DFT results

Compound & Symmetry & Case & experiment & Method & ΔE$_f$ [eV atom⁻¹] \\
\hline
As$_2$MoV & P6$_3$/mmc & - & - & DFT (r2SCAN) & -0.45 \\
CuSe$_2$Tl & I$\bar{4}$2d & - & formation enthalpy = -98 kJ/mol (at 298 K, by electromotive force measurements) & DFT (r2SCAN) & -0.30 \\
K2MgSn & Cmcm & no spin & - & DFT (r2SCAN) & -0.25 \\
Bi$_2$ClLaO$_4$ & P4/mmm & - & - & r2SCAN+rVV10 & -2.24 \\
AlF$_6$LiMg & P312 & - & - & DFT (r2SCAN) & -3.71 \\
CoH$_3$Na & Pm$\bar{3}$m & - & - & DFT (PBE) & -0.07 \\
Cu$_2$F$_5$Rb & C2/c & - & - & r2SCAN+rVV10 & -2.18 \\
Na$_2$O$_2$SiTe & P2$_1$ & - & - & DFT (r2SCAN) & -1.92 \\
ordered Cs$_{0.5}$K$_{0.5}$CdCl$_3$ & Fm$\bar{3}$m & - & - & r2SCAN+rVV10 & -1.81 \\
BeCoF6 & R-3 & - & - & r2SCAN+U & -2.26 \\
cubic F$_6$FeZr & - & - & - & DFT (PBE) & -3.06 \\
Rb4PdSn4 & C2/c & - & - & DFT (PBE) & -0.34 \\
Br$_4$Cl$_2$Li$_2$Zr & Cc & - & - & DFT (r2SCAN) & -1.82 \\
LiO$_4$ScTi & P1 & - & - & r2SCANh & -3.29 \\
Ga$_4$MnSe$_8$Zn & P$\bar{4}$ & - & - & r2SCAN+rVV10 & -0.77 \\
BiLuO$_3$ & Pnma & - & - & r2SCAN+rVV10 & -2.50 \\
CoPZr$_4$ & I422 & - & - & DFT (r2SCAN) & -0.69 \\
PPdS & C2/c & - & - & DFT (r2SCAN) & -0.51 \\
CsSnF3 & P213 & - & - & r2SCAN+rVV10 & -2.66 \\
As$_2$PtS$_6$Tl$_2$ & P$\bar{3}$ & - & - & rev-vdW-DF2 & -0.31 \\
Sr2IrO4 & Cmce & - & - & DFT (r2SCAN) & -2.19 \\
MgNa$_3$NbO$_5$ & P$\bar{1}$ & - & - & DFT (r2SCAN) & -2.51 \\
PbS$_3$Sr$_2$ & P$\bar{3}$m1 & - & - & r2SCAN+rVV10 & -1.87 \\
InTe$_3$Tl$_4$ & P1 & - & - & DFT (PBEsol) & -0.26 \\